First-principles data

| crystal | symmetry | method | remark | result | lab value |
|---|---|---|---|---|---|
| SnS2 | No. 122 | PBE+D3 | - | Hill-averaged shear modulus G_H 11.56 GPa; VRH Young's modulus 28.97 GPa; total-energy difference E − E_Fd-3m 72.80 meV per atom | - |
| CdHgSSe | P3m1 | PET-MAD-S 1.6+D3(BJ) (machine-learned potential) | - | Hill-averaged shear modulus G_H 14.55 GPa; VRH Young's modulus 40.03 GPa; stiffness matrix element C11 74.25 GPa; stiffness matrix element C12 45.34 GPa; stiffness matrix element C13 40.00 GPa; stiffness matrix element C33 83.83 GPa | - |
| Ta3Si4C5Ge2 | Cm | MACE-MPA-0 (machine-learned potential) | - | Hill-averaged shear modulus G_H 68.08 GPa; VRH Young's modulus 174.3 GPa; ν_VRH 0.280; aggregate compressional wave velocity V_P 5.251 km/s; shear sound speed (polycrystalline) 2.903 km/s; Debye temperature (elastic) 413.5 K | - |
| trigonal Se | - | DFT (PBE) | - | Hill-averaged shear modulus G_H 7.23 GPa; VRH Young's modulus 17.69 GPa; stiffness matrix element C11 9.24 GPa; stiffness matrix element C12 3.04 GPa; stiffness matrix element C13 10.73 GPa | shear modulus 9.2 GPa (hexagonal, 300 K, Voigt-Reuss-Hill average of measured single-crystal constants), Young's modulus 24 GPa, C11 18.7 GPa (hexagonal, single crystal, 300 K), C12 6.6 GPa (single crystal), C13 26.2 GPa (hexagonal, single crystal, 300 K) |
| CuInGaO4 | No. 74 | MACE-MPA-0 (machine-learned potential) | - | Hill-averaged shear modulus G_H 45.97 GPa; VRH Young's modulus 122.6 GPa | - |
| CaBaSn2O6 | No. 123 | MACE-MPA-0 (machine-learned potential) | - | Hill-averaged shear modulus G_H 80.13 GPa; VRH Young's modulus 202.3 GPa; stiffness matrix element C11 262.8 GPa; stiffness matrix element C12 87.45 GPa; stiffness matrix element C13 77.53 GPa; stiffness matrix element C33 266.6 GPa | - |
| Al6P5As | Pm | PET-OMAD-S (machine-learned potential) | - | Hill-averaged shear modulus G_H 41.24 GPa; VRH Young's modulus 105.6 GPa | - |
| CoCrO3 | R32 | PET-OMat-S (machine-learned potential) | - | Hill-averaged shear modulus G_H 117.8 GPa; VRH Young's modulus 296.0 GPa; stiffness matrix element C11 350.2 GPa; stiffness matrix element C12 128.5 GPa; stiffness matrix element C13 138.7 GPa; stiffness matrix element C33 309.6 GPa | - |
| HfZrV2W2 | Pmma | PET-OMAD-S (machine-learned potential) | - | Hill-averaged shear modulus G_H 43.76 GPa; VRH Young's modulus 121.2 GPa | - |
| MgCu2-type SrAl2 | No. 227 | PET-OMat-S (machine-learned potential) | - | Hill-averaged shear modulus G_H 45.14 GPa; VRH Young's modulus 103.0 GPa; stiffness matrix element C11 98.68 GPa; stiffness matrix element C12 22.22 GPa; stiffness matrix element C44 50.43 GPa; ν_VRH 0.140 | - |
| HfWCSi | R3m | PET-OMAD-S (machine-learned potential) | - | Hill-averaged shear modulus G_H 24.18 GPa; VRH Young's modulus 69.51 GPa; stiffness matrix element C11 257.0 GPa; stiffness matrix element C12 131.8 GPa; stiffness matrix element C13 153.2 GPa; stiffness matrix element C33 286.2 GPa | - |
| CoNiCu | No. 156 | EAM (force field) | - | Hill-averaged shear modulus G_H 70.34 GPa; VRH Young's modulus 183.2 GPa; stiffness matrix element C11 276.1 GPa; stiffness matrix element C12 108.7 GPa; stiffness matrix element C13 82.82 GPa; stiffness matrix element C33 291.3 GPa | - |
| zincblende CdSe | No. 216 | DFT (PBEsol) | - | Hill-averaged shear modulus G_H 15.33 GPa; VRH Young's modulus 41.88 GPa; stiffness matrix element C11 63.64 GPa; stiffness matrix element C12 46.20 GPa; stiffness matrix element C44 22.37 GPa | CdSe (F-43m): Young's modulus 53 GPa (film, on GaSb (211)B substrate, nanoindentation); CdSe (P63mc): shear modulus 15.3 GPa |
| Mg2TiSiO6 | No. 8 | MACE-MPA-0+D3(BJ) (machine-learned potential) | - | Hill-averaged shear modulus G_H 63.22 GPa; VRH Young's modulus 168.2 GPa; ν_VRH 0.330; aggregate compressional wave velocity V_P 8.205 km/s; shear sound speed (polycrystalline) 4.133 km/s; Debye temperature (elastic) 642.7 K | - |
| RbZn4As3 | No. 123 | optB88-vdW | - | Hill-averaged shear modulus G_H 18.16 GPa; VRH Young's modulus 45.92 GPa; stiffness matrix element C11 80.34 GPa; stiffness matrix element C12 17.40 GPa; stiffness matrix element C13 17.00 GPa; stiffness matrix element C33 41.97 GPa | - |
| CdS | No. 186 | PET-OMat-S (machine-learned potential) | - | Hill-averaged shear modulus G_H 18.01 GPa; VRH Young's modulus 48.58 GPa; stiffness matrix element C11 79.11 GPa; stiffness matrix element C12 44.75 GPa; stiffness matrix element C13 36.45 GPa; stiffness matrix element C33 88.00 GPa | CdS (hexagonal, P63mc): shear modulus 15 GPa (293 K, polycrystal average from single-crystal data), Young's modulus 42 GPa (polycrystal, 293 K) |
| BaBeTe2 | No. 166 | revPBE | doubtful: the cell is unstable against strain in DFT | Hill-averaged shear modulus G_H 28.79 GPa; VRH Young's modulus 74.84 GPa; stiffness matrix element C11 102.5 GPa; stiffness matrix element C12 39.86 GPa; stiffness matrix element C13 46.13 GPa; stiffness matrix element C33 91.71 GPa | - |
| HfTaNb2C4 | No. 12 | MACE-MPA-0 (machine-learned potential) | - | Hill-averaged shear modulus G_H 200.0 GPa; VRH Young's modulus 498.8 GPa; ν_VRH 0.247; aggregate compressional wave velocity V_P 7.492 km/s; shear sound speed (polycrystalline) 4.341 km/s; Debye temperature (elastic) 633.5 K | - |
| CsSr4 | R-3m | PET-OMAD-S (machine-learned potential) | - | Hill-averaged shear modulus G_H 4.69 GPa; VRH Young's modulus 11.91 GPa; stiffness matrix element C11 17.66 GPa; stiffness matrix element C12 5.73 GPa; stiffness matrix element C13 2.50 GPa; stiffness matrix element C33 20.77 GPa | - |
| Al2PAs | R3m | PET-OMat-S (machine-learned potential) | - | Hill-averaged shear modulus G_H 42.63 GPa; VRH Young's modulus 107.2 GPa; stiffness matrix element C11 138.1 GPa; stiffness matrix element C12 45.36 GPa; stiffness matrix element C13 37.16 GPa; stiffness matrix element C33 147.5 GPa | - |
| Y2InN3 | No. 71 | DFT (PBE) | - | Hill-averaged shear modulus G_H 90.79 GPa; VRH Young's modulus 227.8 GPa; ν_VRH 0.255; aggregate compressional wave velocity V_P 6.510 km/s; shear sound speed (polycrystalline) 3.735 km/s | - |
| fluorite-type SnO2 | - | MACE-MPA-0 (machine-learned potential) | - | Hill-averaged shear modulus G_H 72.03 GPa; VRH Young's modulus 195.1 GPa; relative energy (rutile phase = 0) 216.8 meV per atom | SnO2 (P42/mnm): shear modulus 101.8 GPa (single crystal, average of measured elastic constants), Young's modulus 263 GPa (298 K) |
| IrPdNi2Si4 | Pm | PET-OMat-S (machine-learned potential) | - | Hill-averaged shear modulus G_H 72.86 GPa; VRH Young's modulus 191.2 GPa | - |
| PdNi | No. 59 | SevenNet-l3i5 (machine-learned potential) | - | Hill-averaged shear modulus G_H 65.86 GPa; VRH Young's modulus 176.5 GPa; ν_VRH 0.340; aggregate compressional wave velocity V_P 5.111 km/s; shear sound speed (polycrystalline) 2.518 km/s; Debye temperature (elastic) 356.2 K | - |
| VZr7N8 | P-3m1 | SevenNet-0 (machine-learned potential) | - | Hill-averaged shear modulus G_H 90.51 GPa; VRH Young's modulus 240.4 GPa; ν_VRH 0.328; aggregate compressional wave velocity V_P 7.225 km/s; shear sound speed (polycrystalline) 3.655 km/s; Debye temperature (elastic) 528.8 K | - |
| Nb4VN5 | No. 187 | PET-OMat-S (machine-learned potential) | - | Hill-averaged shear modulus G_H 204.9 GPa; VRH Young's modulus 505.3 GPa; stiffness matrix element C11 575.1 GPa; stiffness matrix element C12 172.4 GPa; stiffness matrix element C13 157.2 GPa; stiffness matrix element C33 726.5 GPa | - |
| wurtzite InAs | No. 186 | DFT (r2SCAN) | - | Hill-averaged shear modulus G_H 28.40 GPa; VRH Young's modulus 73.18 GPa; stiffness matrix element C11 99.08 GPa; stiffness matrix element C12 42.31 GPa; stiffness matrix element C13 30.11 GPa; stiffness matrix element C33 115.3 GPa | InAs (F-43m): Young's modulus 74 GPa; InAs (zincblende, F-43m): shear modulus 31.4 GPa (isotropic polycrystal average) |
| pyrochlore Lu2Zr2O7 | - | DFT (PBEsol) | - | Hill-averaged shear modulus G_H 92.00 GPa; VRH Young's modulus 235.6 GPa; stiffness matrix element C11 321.5 GPa; stiffness matrix element C12 107.1 GPa; stiffness matrix element C44 83.08 GPa | - |
| CuIn4AuSn4 | No. 5 | PET-OMat-S (machine-learned potential) | - | Hill-averaged shear modulus G_H 13.10 GPa; VRH Young's modulus 36.01 GPa; ν_VRH 0.375; aggregate compressional wave velocity V_P 2.874 km/s; shear sound speed (polycrystalline) 1.287 km/s; Debye temperature (elastic) 147.6 K | - |
| Y4Pd4GaBi | No. 83 | PET-OMAD-S (machine-learned potential) | - | Hill-averaged shear modulus G_H 31.27 GPa; VRH Young's modulus 83.80 GPa; stiffness matrix element C11 122.2 GPa; stiffness matrix element C12 67.83 GPa; stiffness matrix element C13 72.01 GPa; stiffness matrix element C33 117.1 GPa | - |
| BaPbGe2O6 | No. 123 | SevenNet-0 (machine-learned potential) | - | Hill-averaged shear modulus G_H 86.88 GPa; VRH Young's modulus 217.8 GPa; ν_VRH 0.254; aggregate compressional wave velocity V_P 5.759 km/s; shear sound speed (polycrystalline) 3.308 km/s; Debye temperature (elastic) 474.5 K | - |
| B2 YIr | No. 221 | SevenNet-0 (machine-learned potential) | - | Hill-averaged shear modulus G_H 29.98 GPa; VRH Young's modulus 83.27 GPa; stiffness matrix element C11 154.8 GPa; stiffness matrix element C12 110.0 GPa; stiffness matrix element C44 36.42 GPa; ν_VRH 0.389 | - |